rev-vdW-DF2 gives a sheet of monoclinic SnPb3O4 (space group Pm) (1-layer) a computed smallest direct gap of 2.352 eV.

HSE predicts that ScInN2 (space group R-3m) has a computed smallest direct gap of 3.691 eV.

HSE06@PBE gives a sheet of monoclinic ZnCd2Cl6 (space group C2/m) (1-layer) a computed smallest direct gap of 5.373 eV.

GGA-PBEsol gives the (11-20) facet of hexagonal Sc2CO (space group P-6m2) (3.8 Å thin film) a computed smallest direct gap of 0.255 eV.

DFT-LDA predicts that the (010) facet of double perovskite TiLa2MgO6 (8.4 Å thin film) has a computed smallest direct gap of 3.047 eV.

HSE06@PBE gives the (11-20) surface of Zn3SSe2 (space group P3m1) (6.0 Å film) a computed smallest direct gap of 3.057 eV.

HSE03 gives the (10-10) facet of wurtzite HgTe (space group P63mc) (16.0 Å thin film) a computed smallest direct gap of 0.624 eV. Measurements on bulk HgTe (F-43m) find a band gap of 0 eV (a semimetal, at an unstated temperature).

GGA-PBEsol predicts that Ga5P2As3 (space group R3m) has a computed smallest direct gap of 0.825 eV. Experiment gives GaAs0.6P0.4 (alloy, F-43m) a band gap of 1.91 eV (300 K).

HSE06@PBE gives a sheet of hexagonal Ga2SeS (space group P63mc) (3 layers thick) a computed smallest direct gap of 2.314 eV.

HSE gives zincblende AlN a computed smallest direct gap of 5.288 eV. When AlN (F-43m) is measured, the smallest direct gap is 5.93 eV (film, spectroscopic ellipsometry).

WC gives the (0001) surface of alpha-quartz SiO2 (space group P3221) (9.1 Å film) a computed smallest direct gap of 3.687 eV. In the lab, bulk SiO2 (P42/mnm) shows an optical gap of 8.75 eV (single crystal, 290 K, optical absorption threshold).

r²SCAN predicts that the (0001) facet of trigonal Te (space group P3121) (6.0 Å thin film) has a computed smallest direct gap of 1.022 eV. In the lab, bulk Te (P3121) shows a band gap of 0.32 eV (298 K).

GGA-PBEsol gives the (010) facet of orthorhombic ZrCaS3 (space group Pnma) (3.7 Å thin film) a computed smallest direct gap of 2.176 eV.

HSE06@PBE gives the (001) facet of rocksalt AgCl (10.9 Å thin film) a computed smallest direct gap of 3.805 eV. In the lab, bulk AgCl (Fm-3m) shows a smallest direct gap of 5.1 eV (roughly, at an unstated temperature, from the absorption edge).

PBE+D3 predicts that the (010) surface of Ga2Al3P2As3 (space group Cm) (5.9 Å film) has a computed smallest direct gap of 0.671 eV.

r²SCAN+D3(BJ) predicts that monoclinic PtZrS2Se2 (space group Pm) has a computed smallest direct gap of 0.893 eV.

HSE03 gives rhombohedral SnPb4S2Te3 (space group R-3m) a computed smallest direct gap of 0.622 eV.

HSE06@PBE gives the (111) facet of diamond (C) (H-capped slab of thickness 4.1 Å) a computed smallest direct gap of 3.836 eV. Experiment gives bulk C (diamond, Fd-3m) a smallest direct gap of 7.3 eV (298 K).

HSE06@PBE gives a (0001) film of Si3N4 (t ≈ 7 Å, outermost N atoms replaced with P) a computed smallest direct gap of 3.075 eV.

HSE gives the (010) facet of monoclinic Bi2Sb2S3Te3 (space group Cm) (8.3 Å thin film) a computed smallest direct gap of 1.641 eV.

DFT-LDA predicts that monoclinic Bi2Sb2Te5Se (space group Cm) (remark: doubtful: the gap is so narrow that the bands may be crossed or inverted) has a computed smallest direct gap of 0.051 eV.

PBE+D3 predicts that monoclinic GaIn3P4 (space group Cm) has a computed smallest direct gap of 0.641 eV. Measurements on In0.75Ga0.25P (P63mc) find a band gap of 1.6 eV (nanostructure, 10 K, photoluminescence assigned to band-to-band emission).

HSE gives the (110) facet of tetragonal ZnCdTe2 (space group I-42d) (6.7 Å thin film) a computed smallest direct gap of 2.500 eV.

GGA-PBE gives the (11-20) facet of trigonal ZnMgO2 (space group P3m1) (4.9 Å thin film) a computed smallest direct gap of 2.243 eV. Measurements on ZnMgO2 (alloy, P63mc) find a band gap of 4.5 eV (film).